DFT results

Crystal; Symmetry; System; Theory; Remark; Result; expt.
tetragonal Al₄PtRh; P4/mmm; +4.5% uniaxial strain along [100], other dimensions held; DFT-LDA; -; density of states within about 0.2 eV of the Fermi level 0.432 states/eV per atom; -
CIY; -; two-dimensional structure, +2.25% uniaxial strain along a shortest lattice vector; r2SCAN meta-GGA; -; density of states within about 0.2 eV of the Fermi level 0.282 states/eV per atom; -
tetragonal AlCoCu; I4mm; -; RPBE; doubtful; density of states within about 0.2 eV of the Fermi level 0.510 states/eV per atom; -
rhombohedral copper(II) chloride; R-3m; -; PBE+D3(BJ); -; "density of states within about 0.2 eV of the Fermi level 1.115 states/eV per atom; mean Fermi velocity 1.471 10⁵ m/s; spin polarisation near the Fermi level -95.78 %; largest spin moment on one atom 0.526 μB"; CuCl2 (C2/m): ordered moment = 0.5 μB (for Cu, at 2 K, by neutron diffraction, on a powder)
orthorhombic Cu₄NbTi; Amm2; +1% biaxial strain in the (001) plane, other dimensions held; r2SCAN meta-GGA; -; "density of states within about 0.2 eV of the Fermi level 0.540 states/eV per atom; energy relative to the unstrained cell 2.400 meV/atom; mean in-plane stress, positive in tension 3.249 GPa"; -
orthorhombic As₂Co₃Zn₃; Pmm2; on the lattice of Pt3Zn3As2; DFT (PBEsol); -; "density of states within about 0.2 eV of the Fermi level 0.911 states/eV per atom; spin polarisation near the Fermi level -45.88 %; largest spin moment on one atom 1.119 μB"; -
cubic Laves phase Co₂Nb; -; -2.25% biaxial strain in the (110) plane, other dimensions held; DFT (PBE); -; "density of states within about 0.2 eV of the Fermi level 1.529 states/eV per atom; energy relative to the unstrained cell 24.27 meV/atom; mean in-plane stress, positive in tension -14.07 GPa"; -
trigonal Ge₅Sn; P3m1; -; r2SCAN meta-GGA; -; density of states within about 0.2 eV of the Fermi level 0.033 states/eV per atom; -